Calculations on a (11-20)-oriented CuPt-ordered Ga0.5Al0.5As surface (d_slab = 8.1 Å) with HSE06@PBE yield a calculated band gap Eg of 1.7 eV.
With DFT (LDA), we obtain for InGaPAs (Pmm2) a Voigt–Reuss–Hill shear modulus of 38.68 GPa, a Hill Young's modulus EH of 98.44 GPa, a Poisson's ratio νH in the Hill approximation of 0.272, a vL (polycrystal) of 4.907 km/s, a transverse wave speed cT in a polycrystalline solid of 2.744 km/s and a ΘD (elastic) of 317.6 K.
With DFT-r2SCAN, we obtain for a (0 0 1)-oriented CaBi2 surface (Cmcm) (d_slab = 9.1 Å) an average nearest-neighbor distance of 3.125 angstrom, an extent of the slab's atomic coordinates along the surface normal of 6.939 angstrom and a minimum distance between any two atoms of 3.013 angstrom.
Calculations on an isolated sheet of SnBiSbTe4 (R3m) (2 ML) with DFT-HSE06 yield a calculated Eg^dir of 0.686 eV.
Calculations on ordered MoSe0.5S1.5 (Cm) with PBE+D3(BJ) yield a calculated Eg^dir of 1.422 eV.
Calculations on a neutral Ni interstitial in Ti6Ni7Ga16 (Fm-3m) (29-atom cell, from the pure elements) with MACE-MPA-0 (machine-learned potential) yield a formation enthalpy of -0.5 eV.
Calculations on the (11-20) surface of PdNi (R-3m) (9.3 Å film) with DFT-PBEsol yield a work function Φ of 4.7 eV.
Calculations on the neutral Ta vacancy in Ta2NbRu3 (P4/mmm) (24-atom simulation cell, with respect to the elemental phases) with PET-OMat-S (machine-learned potential) yield a formation enthalpy of 1.7 eV.
With PET-OMAD-S+D3(BJ) (machine-learned potential), we obtain for zinc blende indium antimonide a Voigt–Reuss–Hill shear modulus of 20.67 GPa, a Hill Young's modulus EH of 52.32 GPa, a C11 of 55.21 GPa, a C12 of 28.22 GPa, a C44 of 27.50 GPa and a Poisson's ratio νH in the Hill approximation of 0.266. In experiments on it, the shear modulus is 24.2 GPa (zincblende, isotropic polycrystal average), the Young's modulus is 61.9 GPa (zincblende, isotropic polycrystal average), the C11 is 67.2 GPa (zincblende, 298 K), the C12 is 37.35 GPa (zincblende, 298 K), the C44 is 30 GPa (cubic, single crystal, 298 K, adiabatic) and the Poisson's ratio is 0.298 (isotropic average of measured elastic constants).
With DFT-HSE06, we obtain for Co on the Pd site in Cs4PdPtC4 (P-3m1) (substitution level 1/4) (remark: doubtful: the step to a band edge, which was taken from another method's bands, may not hold here) a calculated largest energy gap near the Fermi level of 1.185 eV and a calculated highest occupied to lowest unoccupied eigenvalue gap of 0.198 eV.
With DFT-r2SCAN, we obtain for a (11-20)-oriented Ge3C surface (P3m1) (d_slab = 7.2 Å) (remark: doubtful: it includes the strain energy of another functional's geometry) a surface energy γ of 0.5 J/m^2.
Calculations on the (100) surface of GaAl4P5 (I-4) (17.3 Å film) with DFT-PBE yield a conduction band minimum below the vacuum level of 4.7 eV.
Calculations on Li4CaPbTa4O14 (Cmmm) with DFT-PBEsol yield a hole effective mass (harmonic mean over directions) of 1.028 mₑ.
Calculations on a (10-10) slab of magnesium oxide (MgO) (thickness: approx. 14 Å) with DFT (LDA) yield a calculated band gap Eg of 2.8 eV.
Calculations on VW (Pm-3m) with PET-OMat-S (machine-learned potential) yield a volume of 15 Å^3/atom.
With optB88-vdW, we obtain for Nb on the Zr site (site 2 of 2) in Zr3SiO8 (Cmmm) (substitution level 1/6) a substitutional energy of 2.6 eV.
Calculations on the (100) surface of alpha-CdSO4 (Pmn21) (6.6 Å film) with DFT-PBE yield an average nearest-neighbor distance of 1.617 angstrom, an extent of the slab's atomic coordinates along the surface normal of 5.617 angstrom and a minimum distance between any two atoms of 1.484 angstrom.
With PBE+D3(BJ), we obtain for As2Si3O9 (P63/m) a lattice parameter a of 6.832 angstrom and a lattice parameter c of 9.346 angstrom.
Calculations on a (11-20)-oriented ordered Mg0.25Zn0.75O surface (P3m1) (d_slab = 4.9 Å) with HSE06@PBE yield a conduction band minimum below the vacuum level of 3.7 eV.
Calculations on Zr6FeTeS (P-6) with LAK yield a density of states within about 0.4 eV of the Fermi energy of 0.759 states/eV per atom and a ΔH_mix relative to Zr6FeTe2 (P-62m) and Zr6FeS2 (P-62m) of 4.997 meV per atom.
With DFT-PBEsol, we obtain for AgSe (F-43m) a lattice parameter a of 5.841 angstrom.
With DFT-PBE, we obtain for the (1 1 0) face of mercury telluride (HgTe) (F-43m) (d_slab = 6.9 Å) an ionization energy of 4.8 eV. Experiment gives HgTe (F-43m) an ionisation energy of 5.5 eV (photoelectric threshold).
Calculations on a (0 0 1)-oriented Ti4VN5 surface (Immm) (d_slab = 7.4 Å) with DFT-r2SCAN yield a surface energy γ of 3.0 J/m^2.
With MACE-MPA-0 (machine-learned potential), we obtain for a (1 0 0)-oriented InGaAlAs3 surface (Imm2) (d_slab = 8.2 Å) a surface energy γ of 0.5 J/m^2.